Calculated properties

tetragonal LaVO4 in No. 88, (001) surface plane, t_film = 5.9 Å; HISS; calculated band gap 5.7 eV [experimental value: bulk LaVO4 (monoclinic monazite, P21/c): band gap = 3.4 eV (powder, 300 K, diffuse reflectance)]
Ca4Al2N, (110) film, about 8 Å thick (on the ordered crystal's own axes); HSE12s; calculated band gap 0.0 eV
NaHS in R3m, (11-20) surface, 6.6 Å film; HSE; calculated band gap 4.1 eV
monoclinic TiVO3 in No. 11, (110) surface plane, t_film = 9.8 Å; GGA-PBEsol; calculated band gap 0.0 eV
trigonal Fe3Co5 in No. 156, (11-20) surface plane, t_film = 6.1 Å; HSE; calculated band gap 0.0 eV
rhombohedral TaW6 in No. 148, (10-10) surface plane, t_film = 3.4 Å; HSE; calculated band gap 0.0 eV
tetragonal Cs5AuBr4 in No. 139, (001) surface plane, t_film = 18.0 Å; HSE; calculated band gap 3.3 eV
rhombohedral Cs5AuAs2 in No. 166; vdW-DF3-opt2; calculated band gap 0.6 eV
Hf2Co2In, thin (100)-oriented layer, ~7 Å thick, indexed on the ordered crystal's axes; HSEsol; calculated band gap 0.0 eV
tetragonal SrMgPd2Ga in No. 119, (100) surface plane, t_film = 8.4 Å; HSE; calculated band gap 0.0 eV
arsenopyrite-type FeAsTe, (010) surface plane, t_film = 9.1 Å; HSE; calculated band gap 0.7 eV
monoclinic KNaLi2Ti2Cr2Se8 in No. 12; HSE (remark: doubtful); calculated band gap 1.1 eV